We ran hybrid DFT (HSE06) on rhombohedral La5NS4 (space group R-3m) and found that its computed energy gap is 0.0 eV.

When orthorhombic Sr2Ta2O7 (space group Cmcm) is calculated with SevenNet-l3i5 (machine-learned potential), the V/N is 14 Å³/atom. Experiment gives Sr2Ta2O7 (Cmc21) a volume of 13.84 Å³/atom (diffraction).

We ran hybrid DFT (HSE06) on substitutional chlorine on the fluorine site (site 3 of 4) in orthorhombic CrF5 (space group Pbcm) (on 1 of 20 sublattice sites) and found that its computed energy gap between occupied and unoccupied states is 1.986 eV, its total magnetic moment per cell is 4 μB and its largest local spin magnetic moment μ_spin is 1.080 μB.

We ran hybrid DFT (HSE06) on the (11-20) surface of rhombohedral La2PAs (space group R-3m) (6.4 Å slab) and found that its computed energy gap is 0.0 eV.

We ran HSE12 on the (001) surface of Au8Sn (space group I4/mmm) (8.2 Å film) (remark: doubtful: it includes the strain energy of another functional's geometry) and found that its surface energy σ is 0.9 J m⁻².

When the (11-20) surface of trigonal AlBNP (space group P3m1) (9.5 Å slab) is calculated with DFT (LDA), the conduction band minimum below the vacuum level is 3.6 eV.

When substitutional germanium on the carbon site (site 3 of 3) in monoclinic Zr8C4O3 (space group C2/m) (on 1 of 8 sublattice sites) is calculated with DFT (r2SCAN), the a-axis lattice constant is 9.412 Å, the cell length b is 9.482 Å, the c-axis length is 6.653 Å, the doped-site bond distance d_avg, averaged over the 6 nearest neighbours is 2.518 Å and the change in cell volume per atom is 4.444 %.

When substitutional silicon on the carbon site (next to 1 H) in monoclinic ZnC4H2O4 (space group C2/c) (on 1 of 16 sublattice sites) is calculated with BEEF-vdW (remark: doubtful: it includes the strain energy of another functional's geometry), the substitution energy E_sub is 1.5 eV.

We ran DFT (r2SCAN) on substitutional tungsten on the niobium site (site 1 of 2) in orthorhombic Ti3Nb2VN6 (space group Pmm2) (on 1 of 8 sublattice sites) (remark: doubtful: two programs disagree under PBEsol) and found that its largest local spin magnetic moment μ_spin is 1.614 μB.

When orthorhombic Mg3Ag3Zn2 (space group Immm) is calculated with HSEsol, the electronic density of states near the Fermi level (within about 0.2 eV) is 0.191 states/eV per atom.

We ran r2SCAN-L on hexagonal HfPtGe (space group P-62m) (remark: doubtful: it includes the strain energy of another functional's geometry) and found that its heat of formation is -0.8 eV per atom.

When AlTaNbW5 (space group Pm) is calculated with DFT-PBEsol, the longitudinal acoustic velocity (polycrystalline average) is 4.973 km/s, the v_t (polycrystal) is 2.528 km/s and the θ_D from elastic constants is 334.7 K.